Computed values

| formula | space group | functional | remark | result | expt. |
|---|---|---|---|---|---|
| YbClF | P4/nmm | r2SCAN | - | density 7.34 g/cm³; energy above competing phases -45 meV/atom; cohesive energy 4.78 eV/atom | - |
| orthorhombic AgBiSeI2 | Cmcm | r2SCAN+rVV10 | - | density 7.02 g/cm³; cohesive energy 2.63 eV/atom | - |
| monoclinic dilithium metasilicate | C2/m | r2SCAN0 | - | net magnetic moment 0.0 μB per atom | - |
| cubic thallous chloroplatinate | Fm-3m | PBE | - | formation energy -0.8 eV per atom | - |
| rock-salt magnesium monosulfide | - | the RPA on formation and cohesion (on PBEsol's orbitals) | - | cohesive energy by the RPA 3.74 eV per atom; formation energy by the RPA -1.72 eV per atom | cohesive energy = 739 kJ/mol (heats of formation), formation enthalpy = -346 kJ/mol, or -1.793 eV/atom (298.15 K) |
| VH2P3O10 | P21/c | r2SCAN+U | - | formation energy -2.2 eV per atom | - |
| BaInO2Cl | P-6m2 | r2SCANh | - | volume 23 Å³ per atom | - |
| rhombohedral zinc aluminum sulfide | R-3m | r2SCANh | - | calculated band gap 2.5 eV | ZnAl2S4 (Fd-3m): band gap = 3.5 eV (single crystal, 300 K, optical absorption edge) |
| wurtzite manganese monoselenide | - | r2SCAN+rVV10 | - | formation energy -0.9 eV per atom | MnSe (Fm-3m): formation enthalpy = -156 kJ/mol (give or take 0.054, at 298 K, by Knudsen effusion) |
| orthorhombic CaFeOSe | Pnma | r2SCAN | - | density 4.22 g/cm³; energy above competing phases 45 meV/atom; cohesive energy 4.86 eV/atom | - |
| monoclinic CaDyScSe4 | P2/m | HSE06 | 4f levels left out | calculated least direct gap 1.78 eV | - |
| orthorhombic TiCoB4 | Cmmm | PBE | - | formation energy -0.5 eV per atom | - |